Calculated properties

Task: estimate the SCAN result for Si3CSn2 (space group P3m1).
Answer: heat of formation 0.40 eV/atom

Q: What does SevenNet-l3i5 (machine-learned potential) give for CuAu-ordered GaInSb$_{2}$?
A: The heat of formation is -0.12 eV/atom.

Q: What does r2SCAN meta-GGA give for Zr3Al (space group Pm-3n)?
A: The heat of formation is -0.27 eV/atom.

Task: estimate the DFT-LDA result for SnBi2P2I2 (space group R3m).
Answer: heat of formation -0.09 eV/atom

Q: What does MACE-MPA-0 (machine-learned potential) give for AgBrIK (space group R3m, rhombohedral)?
A: The heat of formation is -1.04 eV/atom.

Q: What does r2SCAN meta-GGA give for GeMoSi$_{7}$W$_{3}$ (space group Cm, monoclinic)?
A: The heat of formation is -0.28 eV/atom.

When InP (F-43m) is measured, the formation enthalpy is -75 kJ/mol (298 K, thermochemical tables).
Task: estimate the PET-MAD-S 1.6 (machine-learned potential) result for InP (space group R-3m).
Answer: heat of formation -0.28 eV/atom

Task: estimate the MACE-MPA-0 (machine-learned potential) result for IrNiSi$_{2}$ (space group Pmc2$_{1}$, orthorhombic).
Answer: heat of formation -0.59 eV/atom